Computed values

CoRhSn4 (I4/mcm) was studied in DFT-r2SCAN, where its DOS at EF with SOC equals 0.36 per eV per atom.
Ca4Te2SeS (P2/m) was studied in r2SCAN+rVV10 shifted to the HSE06 gap, where its zero-frequency electronic refractive index equals 2.35, its high-frequency dielectric constant equals 5.51, its index of refraction at 589 nm equals 2.50, its zero-frequency electronic birefringence Δn(0) equals 0.004, its refractive-index anisotropy at 589 nm equals 0.005 and its direct-transition absorption onset at α = 1 × 10⁴ cm⁻¹ equals 3.14 eV.
Within DFT-r2SCAN, AlCr2Se4 (Fd-3m, cubic) is found to have a colour parameter L* of 59, a redness (a*) of -7, a b* (CIELAB color) of 8 and a CIE 1976 a,b chroma of 11.
Within DFT-r2SCAN, Mo2Rh5Pt (Amm2) is found to have a 400–700 nm absorption cross section per volume of a sphere in water in the small-particle limit of 5.4 μm²/μm³ and a 700–1350 nm absorption cross section per volume of a sphere in water in the small-particle limit of 2.5 μm²/μm³.
Within r2SCAN+U, NiFeO3 (R3) is found to have a mn* parallel to the (001) plane of 3.6 m_e and a me* along c of 3.3 m_e.
TiTaPt6 (P4/mmm) was studied in DFT-r2SCAN, where its orbital-resolved DOS at EF for Ti 3d (eV⁻¹ per Ti atom) equals 2.38, its orbital-resolved DOS at EF for Ta 5d (eV⁻¹ per Ta atom) equals 1.38 and its orbital-resolved DOS at EF for Pt 5d (eV⁻¹ per Pt atom) equals 0.28.
Within DFT-r2SCAN, Ba2AlSn2 (Ibam, orthorhombic) is found to have a computed bandgap of 0.0 eV.
MoSeI (F-43m, cubic) was studied in DFT-r2SCAN, where its E_form equals -0.6 eV/atom.
C3H11AlOSi (C2/c, monoclinic) was studied in r2SCAN+rVV10, where its electron effective mass me* at 10° from c equals 0.61 m_e, its conduction-band effective mass 10° off the bc-plane normal equals 0.99 m_e and its effective mass of electrons along the crystallographic b axis equals 2.4 m_e.
Within DFT-r2SCAN, Th2Hg3Sn3 (Pmmm, orthorhombic) is found to have a ⟨q_Bader⟩(Th) of 1.62 e, a ⟨q_Bader⟩(Hg) of -0.60 e and a ⟨q_Bader⟩(Sn) of -0.48 e.
The 99Ru Mössbauer spectrum of Ru2GeP (P21/c) was studied in DFT-r2SCAN, where its average Mössbauer isomer shift (IS) referenced to ruthenium metal equals -0.50 mm/s.
Within DFT-r2SCAN, BaIrGe2 (Cmcm, orthorhombic) is found to have a cell volume per atom of 23 Å3/atom.
Within DFT-r2SCAN, Bi3B6O14 (P1, triclinic) is found to have an effective density of states in the valence band at room temperature of 1.8e+20 cm^-3, an E(VB) − E(VB−1) in the spin channel of the valence-band maximum of 0.23 eV and an energy separation between the spin-up and spin-down valence-band maxima of 0.01 eV.
V2W6Mo (P-3m1, trigonal) was studied in DFT-r2SCAN, where its colour parameter L* equals 79, its redness (a*) equals 2, its b* (CIELAB color) equals 2 and its CIE 1976 a,b chroma equals 2.
Be3(PO4)2·2H2O (C2/c, monoclinic) was studied in DFT-r2SCAN, where its elastic constant C44 equals 36.9 GPa, its elastic constant C55 equals 63.9 GPa, its elastic constant C66 equals 21.6 GPa, its elastic constant C15 equals 47.9 GPa, its elastic constant C25 equals 7.4 GPa and its elastic constant C35 equals 25.3 GPa.
C6H8N2O4 (P21/c, monoclinic) was studied in r2SCAN+SOC, where its magnitude of the valence-band spin splitting equals 0.00 meV, its k-linear spin-splitting coefficient of the valence band equals 0.00 eV Å, its conduction-electron spin splitting equals 0.00 meV and its coefficient α of the linear-in-k spin splitting in the conduction band equals 0.00 eV Å.
CuNiSe4 (C2/m, monoclinic) was studied in DFT-r2SCAN (remark: elastically unstable), where its crystallographic density Dx equals 6.55 g cm⁻³.
SrMnPuO6 (P-31c, trigonal) was studied in r2SCAN+U, where its absolute value of the nuclear quadrupole coupling constant of manganese equals 9.42 MHz, its maximum manganese nuclear quadrupole resonance (NQR) frequency equals 2.67 MHz, its zz component of the O electric-field-gradient tensor in its principal axis system equals 6.66 ×10²¹ V/m², its oxygen electric field gradient (EFG) asymmetry parameter equals 0.93, its absolute value of the nuclear quadrupole coupling constant of oxygen equals 4.12 MHz and its maximum oxygen nuclear quadrupole resonance (NQR) frequency equals 1.10 MHz.
CsTlAgBr6 (C2) was studied in r2SCAN+rVV10 shifted to the HSE06 gap, where its zero-frequency electronic refractive index equals 2.06, its high-frequency dielectric constant equals 4.24, its index of refraction at 589 nm equals 2.31, its zero-frequency electronic birefringence Δn(0) equals 0.352, its refractive-index anisotropy at 589 nm equals 0.684 and its direct-transition absorption onset at α = 1 × 10⁴ cm⁻¹ equals 1.31 eV.
Within DFT-r2SCAN, Sr2CaGa (I-4, tetragonal) is found to have a DOS at the Fermi level of 0.51 per eV per atom.
Within r2SCAN+SOC, carbon nitride imide (C2HN3) is found to have a magnitude of the valence-band spin splitting of 0.00 meV and a conduction-electron spin splitting of 0.00 meV.
Within DFT-r2SCAN, VFe4Pt (F-43m, cubic) is found to have a 400–700 nm absorption cross section per volume of a sphere in water in the small-particle limit of 12 μm²/μm³ and a 700–1350 nm absorption cross section per volume of a sphere in water in the small-particle limit of 3.7 μm²/μm³.
Sr2MnNbO6 (I4/m, tetragonal) was studied in r2SCAN+U, where its mn* parallel to the (001) plane equals 0.86 m_e and its me* along c equals 0.29 m_e.
KCu4MgV3O13 (P21/m, monoclinic) was studied in DFT-r2SCAN, where its cell volume per atom equals 12 Å3/atom. Measurements on it find a volume of 12.12 Å³/atom (diffraction).